CuAgCs2Br3Cl3 [Fmm2, no. 42] / SevenNet-l3i5 (machine-learned potential) / shear modulus (Hill average) 6.52 GPa / Young's modulus (Hill average) 16.92 GPa / highest zone-centre vibration of the computed cell 305.6 cm⁻¹ / energy of mixing from Cs2AgCuBr6 and Cs2AgCuCl6 in the I4/mmm structure -0.866 meV/atom / Poisson's ratio (Hill average) 0.297 / longitudinal speed of sound in a polycrystal 2.353 km/s
Cu2Sc2Ba3O5S2 [I4/mmm, no. 139] / HSE06 hybrid DFT / calculated widest gap near the Fermi level 2.979 eV / calculated gap between filled and empty levels 2.979 eV [measured: band gap = 3.24 eV (powder, diffuse reflectance)]
Co7Ag5Cu2 [P3m1] / SevenNet-l3i5 (machine-learned potential) / formation energy 0.2 eV/atom
ordered YPt2In0.5Al0.5 [P-3m1, no. 164] / r2SCAN meta-GGA / lattice constant a 4.430 Å / lattice constant c 9.153 Å / density 11.74 g/cm³ / mean distance to the nearest neighbour 2.746 Å / shortest distance between two atoms 2.661 Å
Pt4Se3S [Pm-3m] / DFT-LDA (remark: doubtful: it includes the strain energy of another functional's geometry) / energy of mixing from PtS and PtSe in the Fm-3m structure 25.82 meV/atom
ordered W0.625Mo0.375 [P4/mmm, no. 123] / HSE12s / calculated band gap 0.0 eV
Co2NiPd [Pmm2] / DFT-LDA (remark: doubtful) / magnetocrystalline anisotropy (positive for an easy axis) 0.098 meV/atom / magnetocrystalline anisotropy per volume (positive for an easy axis) 1.352 MJ/m³
Rh2CaBa3O9 [P-3m1, no. 164], Al replacing Rh (Al_Rh), substitution level 1/4 / HSEsol (remark: doubtful: the cell isn't fully relaxed) / density of states within about 0.4 eV of the Fermi level 0.128 states/eV per atom / spin polarisation near the Fermi level -66.12 % / net spin moment of the cell 8 μB / largest spin moment on one atom 1.376 μB
PdVTe4 [Cm, no. 8], ultrathin sheet, 1-layer-thick film / rVV10 / density of states within about 0.2 eV of the Fermi level 0.683 states/eV per atom / spin polarisation near the Fermi level 38.23 % / largest spin moment on one atom 1.028 μB
Mo2Sb3 [C2/m, no. 12], (100) slab, 17.8 Å thick layer / r2SCAN meta-GGA / surface energy 0.6 J/m2
CuAl2 [P2_1/m, no. 11], (010) slab, 7.0 Å thick layer / r²SCAN+D4 / surface energy 1.3 J/m2
MgCaRb2Sb2 [P-4m2, no. 115], neutral Mg-on-Ca antisite (Mg_Ca), 24-atom simulation cell / DFT (PBEsol) / calculated widest gap near the Fermi level 1.160 eV / calculated gap between filled and empty levels 1.160 eV
GaCu2AuTe4 [I-42m, no. 121], neutral Ga self-interstitial (Ga_i), 32-atom simulation cell / r2SCAN meta-GGA / largest shift of a host atom 0.240 Å
BiRhBaO6 [P312, no. 149], (11-20) slab, 10.8 Å thick layer / DFT (PBEsol) / ionization potential 6.0 eV
Al4In2N5As [P3m1, no. 156], neutral Al vacancy (V_Al) (site 2 of 4), 48-atom simulation cell / r2SCAN meta-GGA / largest shift of a host atom 0.315 Å
Y2OBr2 [C2/m], sheet, 2 layers / HISS+SOC (remark: doubtful: this k-mesh is coarse for a metal) / ionization potential 4.5 eV